First-principles data

## HgMnO3 (space group Pm-3m)
HSE03 results
maximum local spin moment: 2.599 Bohr magnetons

## NiFe (space group P-6m2), (11-20) surface, 4.9 Å film
DFT-PBEsol results
maximum local spin moment: 2.933 Bohr magnetons

## rhombohedral LaBi2FeO6 (space group R3)
WC results
maximum local spin moment: 3.951 Bohr magnetons

## BiVP2Br2 (space group Pm), sheet, 1 layer
HSEsol results
maximum local spin moment: 1.178 Bohr magnetons

## A-type Gd2O3, (0001) slab, 11.7 Å film
DFT-PBEsol results
maximum local spin moment: 6.761 Bohr magnetons

## H2FeO2 (space group P-3m1)
DFT-HSE06 results
maximum local spin moment: 3.509 Bohr magnetons
expt.: ordered moment 3.5 μB (for Fe, 10 K, neutron powder diffraction)

## hexagonal VMoS2Te2 (space group P-6m2), arsenic dopant on a sulfur site, 25% As
PBE+D3(BJ) results
maximum local spin moment: 0.595 Bohr magnetons

## rhombohedral AgCrTe2 (space group R3m)
DFT-HSE06 results
maximum local spin moment: 3.317 Bohr magnetons